Simulation summary

HfZr3Ti4Ge4 (Amm2), -1.2% biaxial strain in the (010) plane by r²SCAN => lattice constant a 5.314 Å, lattice constant b 5.426 Å, lattice constant c 14.74 Å, density 7.300 g/cm³, mean distance to the nearest neighbour 2.702 Å, shortest distance from Hf to its first shell of neighbours 2.745 Å
tetragonal potassium niobate by r²SCAN (remark: doubtful: the cells may differ in a second way, such as a distortion that only some of them made, so their differences needn't come from the stated change) => mean electron effective mass 0.43 electron masses
Rh3RbO6 (C2/m), at the lattice parameters of RbCo3O6 by GGA-PBEsol => net magnetic moment 0.16 μB per atom
CoCaSb2 (P4/nmm), at 6 GPa by r²SCAN => lattice constant a 4.227 Å, lattice constant c 9.546 Å, density 6.669 g/cm³, mean distance to the nearest neighbour 2.773 Å
BF2 (P21/c), at 2 GPa by r2SCAN+D3(BJ) => volume 11.2 Å³ per atom [measured: BF2 (P21/c) at ambient pressure: volume = 14.07 Å³/atom (diffraction)]
C16H8F6O6S2 (P-1), at 1 GPa by LDA (remark: doubtful) => hole mass (harmonic mean over directions) 2.793 m_e
RbKMgSnTe4 (P422) by r²SCAN => mean electron effective mass 0.38 electron masses
Ba2In5Al3 (P-4m2), +1.5% biaxial strain in the (001) plane by r²SCAN => energy relative to the unstrained cell 2.771 meV/atom, mean in-plane stress, positive in tension 1.063 GPa